Computed values

[r²SCAN] SrAgAs in I4_1md, #109: cell volume per atom = 26 Å³ per atom [experiment: SrAgAs (P63/mmc): volume 24.55 Å³/atom (diffraction)]
[PBEsol+DMFT] NbIr2 in C2/m, #12: calculated band gap = 0.0 eV
[LAK] tetragonal cesium superoxide in I4/mmm, #139, under biaxial strain of +2.4% in the (001) plane: mean Fermi speed = 0.925 10⁵ m/s
[GGA-PBEsol] Fe2Co in Cmcm: near-Fermi-level density of states (DOS, window half-width ≈ 0.2 eV) = 0.656 states/eV per atom, spin polarisation of the electronic states near the Fermi level = -26.41 %, largest single-site spin moment (m_max) = 2.541 Bohr magnetons, magnetocrystalline anisotropy K per atom (K > 0 for an easy axis) = 0.012 meV atom⁻¹, MCA energy density (+ easy axis, − easy plane) = 0.173 MJ/m³, m_L (most magnetic element) = 0.050 Bohr magnetons
[PET-OMat-S (machine-learned potential)] niobium gallium carbide MAX phase in P6_3/mmc, #194, under uniaxial strain of +0.8% in the [11-20] direction: cell volume per atom = 15 Å³ per atom
[LDA] C16H20Te2 in P-1, #2 (remark: doubtful): CBM effective mass = 2.02 m_e
[GGA-PBEsol] ZrMnNi2 in Pmmm, #47 (remark: not the ground state): net magnetic moment μ = 0.0 μB per atom
[HSE06+D3(BJ)] TlGaSeTe in P-6m2, #187: calculated band gap = 0.3 eV